First-principles data

TlSbO₄ (space group #65) by hybrid DFT (HSE06) => calculated direct band gap 1.106 eV
(100)-oriented ordered PbSe₀.₅Te₀.₅ surface (space group #141), 9.4 Å slab by HISS => calculated direct band gap 1.145 eV; vs experiment: bulk PbSe0.5Te0.5 (alloy, Fm-3m): band gap 0.3 eV (300 K, optical gap)
Cs₂Pd₃S₄ (cesium palladium sulfide) (space group #69) by hybrid DFT (HSE06) => calculated direct band gap 2.529 eV
KLuO2 (space group R-3m) by DFT-PBEsol => calculated direct band gap 3.683 eV
KAuSe (potassium gold selenide) (space group #63), (100) facet, 9.7 Å slab by hybrid DFT (HSE06) => calculated direct band gap 2.570 eV
Ba₄BiI₅ (barium bismuth iodide) (space group #71), (100) facet, 10.3 Å slab by HSE12s => calculated direct band gap 1.343 eV
(001)-oriented lead sesquioxide surface (space group #62), 11.7 Å slab by hybrid DFT (HSE06) (remark: doubtful: the cells may differ in a second way, such as a distortion that only some of them made, so their differences needn't come from the stated change) => calculated direct band gap 2.172 eV
Cs4KAu5 (space group P4/mmm), (110) surface, 5.9 Å film by WC => calculated direct band gap 0.798 eV
(100)-oriented Al₂InP₂As surface (space group #119), 8.0 Å slab by DFT (LDA) => calculated direct band gap 1.657 eV
SrBiF₅ (strontium bismuth fluoride) (space group #15), (010) facet, 8.0 Å slab by WC => calculated direct band gap 4.419 eV
OsTe2 (space group Pnnm) by hybrid DFT (HSE06) => calculated direct band gap 1.593 eV
(100)-oriented stannite HgCu₂GeTe₄ surface (space group #121), 12.3 Å slab by hybrid DFT (HSE06) => calculated direct band gap 0.758 eV
(110)-oriented cadmium fluoride surface (space group #136), 14.5 Å slab by DFT (r2SCAN) => calculated direct band gap 3.102 eV; vs experiment: bulk CdF2 (Fm-3m): smallest direct gap 8.4 eV
double perovskite AuAgCs₂Cl₆ (space group #139) by HISS+SOC => calculated direct band gap 2.335 eV
Zn2Ge3O8, (100) film, about 10 Å thick (on the ordered crystal's own axes) by HSE12s => calculated direct band gap 5.017 eV
ZrSnS₄ (zirconium tin sulfide) (space group #74), (110) facet, 10.3 Å slab by rSCAN => calculated direct band gap 1.356 eV
(010)-oriented ordered Cs₀.₅K₀.₅C surface (space group #62), 8.8 Å slab by SG4 => calculated direct band gap 2.404 eV
SrAgP (strontium silver phosphide) (space group #194) by DFT-PBEsol => calculated direct band gap 0.215 eV
SrHN (space group Cmcm), (110) surface, 12.0 Å film by HISS => calculated direct band gap 2.541 eV
Cd2ZnS2Te (space group Imm2), (100) surface, 6.2 Å film by hybrid DFT (HSE06) (remark: doubtful: the cells may differ in a second way, such as a distortion that only some of them made, so their differences needn't come from the stated change) => calculated direct band gap 2.341 eV
AgNaN₂O₄ (space group #43) by r2SCAN-L => calculated direct band gap 2.252 eV
AgAlO2 (space group Pna21), (100) surface, 5.3 Å film by hybrid DFT (HSE06) => calculated direct band gap 3.394 eV
Ra₂PdO₃ (radium palladium oxide) (space group #71), (001) facet, 13.5 Å slab by hybrid DFT (HSE06) => calculated direct band gap 2.019 eV
aluminum phosphide (space group #136) by hybrid DFT (HSE06) => calculated direct band gap 2.596 eV; vs experiment: AlP (F-43m): smallest direct gap 3.6 eV (298 K)
InClBr2 (space group C2) by HSE06+D3 => calculated direct band gap 4.207 eV
Bi2O2ClBr (space group P4mm), sheet, 1 layer by r2SCAN+rVV10 => calculated direct band gap 3.577 eV
SnZrBr₆ (tin zirconium bromide) (space group #148), (11-20) facet, 13.6 Å slab by HISS (remark: doubtful: the cells may differ in a second way, such as a distortion that only some of them made, so their differences needn't come from the stated change) => calculated direct band gap 3.675 eV
In₂Po₅ (space group #12), 2D sheet, 1-layer-thick film by HSE12 => calculated direct band gap 1.900 eV
SrAg₅Se₄ (strontium silver selenide) (space group #71), (100) facet, 8.4 Å slab by hybrid DFT (HSE06) => calculated direct band gap 1.227 eV
(010)-oriented ordered CdS₀.₆Se₀.₂Te₀.₂ surface (space group #44), 6.4 Å slab by hybrid DFT (HSE06) => calculated direct band gap 1.878 eV
CsPbTlCl6 (space group P312), (11-20) surface, 3.6 Å film by hybrid DFT (HSE06) => calculated direct band gap 3.747 eV
KScSe₂ (potassium scandium selenide) (space group #160), (11-20) facet, 9.8 Å slab by DFT (r2SCAN) => calculated direct band gap 1.747 eV